When Na3LiCl4 [Pm-3m] is calculated with PET-OMat-S (machine-learned potential), the maximum zone-centre vibrational frequency of the computational cell is 195.5 cm-1.
When a (110)-oriented film of aluminium nitride (slab thickness of about 11 Å) is calculated with HSE06@PBE, the EA is 2.66 eV.
When a sheet of Pt3SeS5 is calculated with PBE (remark: doubtful), the EA is 4.61 eV.
When ZrMo2 (Fd-3m) is measured, a = 7.581 Å (MgCu2 type). We ran PBEsol on C15 ZrMo2 [Fd-3m] and found that its unit-cell edge length a is 7.525 Å.
We ran r2SCAN on a 2D slab of boron nitride and found that its calculated largest gap near EF is 5.256 eV and its calculated energy of the lowest unoccupied state relative to the highest occupied state is 5.256 eV.
When a sheet of Ga2SeS [P-3m1] (3 layers) is calculated with PBE+D3(BJ), the calculated minimum direct band gap is 1.582 eV.
In the lab, C (R-3m) shows a volume of 8.74 Å³/atom (diffraction). We ran rev-vdW-DF2 on rhombohedral graphite (C) [R-3m] and found that its cell volume per atom is 8.7 Å^3/atom.
We ran HSEsol on the (010) facet of ordered Si0.5Ge0.5 [Cm] (hydrogen-terminated film, 7.9 Å thick) and found that its ionization potential (IP) is 5.08 eV.
When NaLi3Ta4O12 [R32] is calculated with SevenNet-0 (machine-learned potential), the Debye temperature from elastic wave velocities is 499.3 K.
When nitrogen substituting for oxygen (site 3 of 4) in LuScSi2O7 [C2] (substitution level 1/21) is calculated with PBEsol, the substitutional energy is 5.17 eV.
We ran PBE+D3(BJ) on the neutral carbon vacancy (site 2 of 2) in ordered Si2.5Ge0.5C2 [Cm] (calculated in a cell of 30 atoms) and found that its electronic DOS in a window of about ±0.4 eV centered on the Fermi energy is 0.112 states/eV per atom.
We ran rigid-ion Morse (force field) on the (001) surface of ZrTiO4 [C2/m] (14.4 Å film) and found that its surface energy σ is 2.49 J m⁻².
When TaNbMoSi6 [P2] is calculated with LDA, the electronic DOS in a window of about ±0.4 eV centered on the Fermi energy is 0.319 states/eV per atom.
In experiments on Al2O3 (phase not stated), the mean surface energy is 0.905 J/m² (face). We ran PBEsol on the (100) facet of theta-aluminum(III) oxide (17.2 Å slab) and found that its surface energy σ is 0.76 J m⁻².
We ran MACE-MPA-0 (machine-learned potential) on the neutral oxygen vacancy (6-fold site) in Ba2PbTiO6 [P4mm] (40-atom simulation cell, with respect to the elemental phases) and found that its defect formation enthalpy ΔHf is 2.07 eV.
We ran HSEsol on the (100) facet of AlB2N3 [Imm2] (4.1 Å slab) and found that its EA is 3.96 eV.